Calculated properties

Crystal  Space group  System  Functional  Remark  Result  measured
BaAg2GaGe  I-4m2  -  DFT (r2SCAN)  -  heat of formation -0.24 eV/atom  -
YCuS2  P3m1  -  DFT (LDA)  -  average volume per atom 18.9 Å^3/atom  YCuS2 (Pnma): volume = 21.06 Å³/atom (diffraction)
CoNiB$_2$  No. 38  external pressure of 12 GPa  hybrid DFT (HSE06)  -  electronic DOS in a window of about ±0.2 eV centered on the Fermi energy 0.308 states/eV per atom; mean Fermi velocity ⟨v$_F$⟩ 5.301 10⁵ m/s  -
2H-WSe2  P63/mmc  +4.5% shear strain between [1-100] and [11-20]  SevenNet-l3i5+D3(BJ) (machine-learned potential)  -  E$_{strain}$ 5.280 meV/atom; σ$_{shear}$ 1.876 GPa  -
Si7Ge9  P3m1  +2.4% uniaxial strain along [0001]  DFT (LDA)  -  E$_{strain}$ 6.942 meV/atom; uniaxial stress σ (positive in tension) 4.408 GPa  -
AuSn$_2$  No. 58  -  DFT (r2SCAN)  -  electronic DOS in a window of about ±0.2 eV centered on the Fermi energy 0.340 states/eV per atom  -
NaIrTe$_2$  No. 164  -  DFT (PBEsol)  -  elastic stiffness constant C$_{13}$ 31.82 GPa; elastic stiffness constant C$_{33}$ 47.31 GPa; elastic stiffness constant C$_{44}$ 21.26 GPa; ν$_{VRH}$ 0.268; polycrystalline P-wave velocity 3.320 km/s; shear sound speed (polycrystalline) 1.868 km/s  -
Sn3Pb3S2Se4  C2  +1% biaxial strain in the (010) plane  TPSSh  -  calculated band-gap energy 0.36 eV  -
In$_5$Al$_3$P$_5$As$_3$  No. 156  -  DFT (PBEsol)  -  heat of formation -0.29 eV/atom  -
NiB  No. 141  -  r2SCAN-L  -  average volume per atom 8.0 Å^3/atom  NiB (Cmcm): volume = 8.02 Å³/atom (diffraction)
Hf$_3$TaC$_2$N$_2$  No. 65  -  DFT (LDA)  -  heat of formation -1.50 eV/atom  -
NbZnCu$_4$  No. 216  -  hybrid DFT (HSE06)  -  ν$_{VRH}$ 0.333; polycrystalline P-wave velocity 5.014 km/s; shear sound speed (polycrystalline) 2.511 km/s; Θ$_D$ (elastic) 353.7 K  -
BaSrCuAs2  Cmc21  -  BEEF-vdW  doubtful: it relaxed to a cell whose proportions differ from the given one's by over 8%  average volume per atom 30.1 Å^3/atom  -
Cd$_2$ZrN$_2$  No. 164  -  SG4  -  frequency of the lowest Γ-point optical mode (negative values denote imaginary frequencies) 60.51 cm-1  -
Sc$_2$InGaN$_4$  No. 160  -  r2SCAN+D3(BJ)  -  heat of formation -1.16 eV/atom  -
Zr$_2$CoSi$_2$  No. 71  in the Zr$_2$PdSi$_2$ lattice  BEEF-vdW  -  electronic DOS in a window of about ±0.2 eV centered on the Fermi energy 0.803 states/eV per atom  -
NaAgBr6  R-3  -  DFT (PBEsol)  -  electronic DOS in a window of about ±0.2 eV centered on the Fermi energy 0.835 states/eV per atom  -
CsLiCdSe$_2$  No. 119  -  DFT (r2SCAN)  -  hole conductivity effective mass (directional harmonic mean) 0.708 m_e  -
InGa$_3$N$_4$  No. 160  -  PBEsol+D3(BJ)  doubtful: it includes the strain energy of another functional's geometry  heat of formation -0.47 eV/atom  -
Ba$_2$SiO$_4$  No. 70  -  DFT (r2SCAN)  -  calculated direct band gap 4.798 eV  -
SbAsS$_2$F$_2$  No. 31  -  rVV10  -  average volume per atom 18.2 Å^3/atom  -
Sr$_2$CrNbO$_6$  No. 12  uniaxial strain ε = +3% along [010]  BEEF-vdW  not the ground state  net magnetization 0.30 Bohr magnetons per atom  -
Ag2Cu2TiTe4  I-42m  -1.5% biaxial strain in the (001) plane  PET-MAD-S 1.6 (machine-learned potential)  -  average volume per atom 26.3 Å^3/atom  -
KRbH$_2$F$_4$  No. 97  -  DFT (LDA)  -  calculated band-gap energy 7.04 eV  -